Simulation summary

AlBP2 in P3m1, #156, at a pressure of 5 GPa by mBEEF => calculated electronic band gap 0.81 eV
La3AuS6 in P-1, -3.6% biaxial strain in the (001) plane by DFT (PBEsol) (remark: without LO-TO splitting) => highest Γ-point phonon frequency 359 cm⁻¹
PtNb in P4/nmm, #129 by DFT (PBEsol) => atomic volume 16.2 Å³/atom
ordered Na0.75Li0.25H in Pm-3m, #221 by DFT (LDA) (remark: doubtful: the cell and its end members may not have kept one structure) => ΔH_mix relative to LiH (Fm-3m) and NaH (Fm-3m) 42.68 meV atom⁻¹
CuNiTe in F-43m, #216 by PBEsol+DMFT => largest local d moment surviving at long times in the paramagnet 0.067 μ_B, maximum instantaneous local moment of a d shell 0.928 μ_B, ratio of the quasiparticle effective mass to the band mass 1.208
Na2TlBiBr6 in R3 by r²SCAN+D4 => relative permittivity εr (electronic contribution, averaged over directions) 3.742, directionally averaged long-wavelength refractive index 1.935, linear birefringence (e-ray index minus o-ray index) 0.003
gallium(II) sulfide (GaS) in R-3m, #166 by PET-OMat-S+D3(BJ) (machine-learned potential) (remark: without LO-TO splitting) => highest Γ-point phonon frequency 358 cm⁻¹; vs measured: GaS (3R rhombohedral R-3m): highest zone-centre phonon = 362 cm⁻¹ (film, Raman)
Sc2CuO in R3m, #160, ε_biax = +3% in the (0001) plane by DFT (PBEsol) => density of states N(E) averaged over approximately EF ± 0.2 eV 0.728 states/eV per atom, average vF 2.408 10⁵ m/s, energy difference ΔE with respect to the unstrained lattice 13.88 meV atom⁻¹, ⟨σ∥⟩ (tension positive) 5.051 GPa